Computed values

We ran PBEsol on Ag5AuIn4Sb4 (P-1, no. 2) (remark: doubtful: the cells may differ in a second way, such as a distortion that only some of them made, so their differences needn't come from the stated change) and found that its mean atomic volume is 23.3 Å³ per atom. We ran r2SCAN on K2NiF4-type Sr2RuO4 and found that its mean atomic volume is 13.6 Å³ per atom. Measurements on it find a volume of 13.60 Å³/atom (diffraction).